C20H8S2 in P21/c (at 1.5 GPa) was studied in rVV10, where its mean atomic volume equals 9.7 Å^3/atom. Experiment gives C20H8S2 (P21/c) at ambient pressure a volume of 10.75 Å³/atom (173 K, diffraction).
In₃GaAs₄ in I4/mmm, tetragonal (at 1.5 GPa) was studied in r2SCAN, where its D(E) averaged from about 0.2 eV below to about 0.2 eV above EF equals 0.524 states/eV per atom.
Within PBEsol, CaAl₂S₄ in I422, tetragonal (-1.6% uniaxial strain along [100]) is found to have a theoretical bandgap of 3.26 eV. Experiment gives CaAl2S4 (Fddd) an optical gap of 4.83 eV (at 13 K, by optical absorption, on a single crystal).
Within r2SCAN, Pt5SSe4Te5 in P3m1 is found to have a D(E) averaged from about 0.4 eV below to about 0.4 eV above EF of 0.346 states/eV per atom.
Ne in Im-3m was studied in HSE06+D3, where its theoretical bandgap equals 14.69 eV. Measurements on Ne (solid, Fm-3m) find a band gap of 21.5 eV (4.2 K, exciton absorption series limit).
Within r2SCAN, V₂MoGe₂ in P4/mbm, tetragonal is found to have a K0 of 192 GPa.
Within MACE-MPA-0 (machine-learned potential), Ba3CaRu2Se9 in P-3m1 is found to have a lowest optical phonon frequency at Γ (imaginary shown as negative) of -97.81 cm⁻¹.
Ru₂PtNiAl₄ in P4mm, tetragonal was studied in PBEsol, where its enthalpy of formation equals -0.76 eV/atom.
Within PBEsol, Zn2SSe in I41/amd is found to have an enthalpy of formation of -0.46 eV/atom.
Within PBEsol, SrO₂ in Pnma, orthorhombic (+0.8% biaxial strain in the (001) plane) is found to have a maximum distance from O to its first-shell neighbors of 1.487 angstrom and a strain perpendicular to the (001) plane of -1.198 %.
Within PBEsol, SrAgO₂ in Cmmm, orthorhombic is found to have a mean atomic volume of 15.0 Å^3/atom.
ZrNb₂C₂ in Immm, orthorhombic was studied in SCAN+rVV10 (remark: doubtful: it includes the strain energy of another functional's geometry), where its enthalpy of formation equals -0.77 eV/atom.
Within r2SCAN, SrCu in P6₃/mmc, hexagonal is found to have a K0 of 26 GPa.
Within r2SCAN+rVV10, Ni in Im-3m is found to have a mean atomic volume of 10.5 Å^3/atom. Experiment gives Ni (Fm-3m) a volume of 10.94 Å³/atom (293 K, diffraction).
Within r2SCAN, Ta₂WMo₆ in C2/m, monoclinic (-1% uniaxial strain along [001]) is found to have a mean atomic volume of 16.1 Å^3/atom.
Within EV93, Hf₂Cr₂AlC₃ in P6₃/mmc, hexagonal is found to have a magnetic moment per atom of 0.45 μB per atom.